DFT results

Formula & Symmetry & Case & Method & Remark & Result & expt. \\
\hline
Ti3Nb3C4Si2 & P3m1, No. 156 & - & LDA & - & D(E) averaged from about 0.4 eV below to about 0.4 eV above EF 0.383 states/eV per atom & - \\
gallium(II) sulfide (GaS) & R-3m, No. 166 & -1% strain applied along the [0001] axis & r2SCAN+D3(BJ) & - & a 3.588 Å; c 22.94 Å; mass per unit volume 3.964 g/cm³; average distance from each atom to its closest neighbor 2.328 Å; minimum distance from S to its nearest neighbors 2.328 Å; longest center-to-vertex distance in the S coordination polyhedron 2.328 Å & unstrained GaS (3-layer polytype, R-3m): a = 3.605, c = 23.45 Å (powder X-ray diffraction); unstrained GaS (P63/mmc): density 3.864 g/cm³ \\
Ag3Pd5Ni2 & Pm & - & HSE06 & doubtful & ΔH_mix relative to Pd4Ni (R-3m) and Ag4Ni (R-3m) 2.267 meV per atom & - \\
RbNaZn2P2 & P4mm & - & B3PW91 & - & computed min. direct gap 1.674 eV & - \\
Cs2MgIBr3 & Immm, No. 71 & - & vdW-DF-C09 & - & V/N 38.6 Å3/atom & - \\
MgCd2Se2Te & Imm2, No. 44 & - & PET-OMat-S (machine-learned potential) & - & V/N 31.1 Å3/atom & - \\
KLi2SbS4 & I-42m, No. 121 & - & PBEsol & without LO-TO splitting & top zone-centre optical mode 373 1/cm & - \\
Mo3WO12 & Cm, No. 8 & - & PBEsol & - & computed band gap 1.11 eV & - \\
Mg3PCl3 & Pm-3m, No. 221 & - & PBEsol & - & V/N 20.0 Å3/atom & - \\
magnesium iron hydride (Mg2FeH6) & Fm-3m, No. 225 & under 20 GPa pressure & PBEsol & without LO-TO splitting & top zone-centre optical mode 2056 1/cm & Mg2FeH6 (Fm-3m) at ambient pressure: highest zone-centre phonon 1873 cm⁻¹ (Raman and inelastic neutron scattering) \\
TiGeO4 & I-4m2, No. 119 & ε_biax = -3% in the (001) plane & rigid-ion Morse (force field) & - & energy difference ΔE with respect to the unstrained lattice 21.48 meV per atom; average in-plane stress (tensile positive) -10.54 GPa & - \\
BaIn2TeSe3 & C2, No. 5 & - & HSE06 & - & computed band gap 2.54 eV & - \\
Mg2LaInSi & I4mm & - & optB88-vdW & - & D(E) averaged from about 0.2 eV below to about 0.2 eV above EF 0.621 states/eV per atom & - \\
SbTaO4 & Cmc21 & - & PBEsol & - & V/N 13.7 Å3/atom & SbTaO4 (Pnna): volume 13.37 Å³/atom (diffraction) \\
Co3GeAl2 & P4/mmm, No. 123 & - & LDA & - & magnetic moment per atom 0.17 μB/atom & - \\
VW & Cmmm, No. 65 & - & HSEsol & - & V/N 14.2 Å3/atom & - \\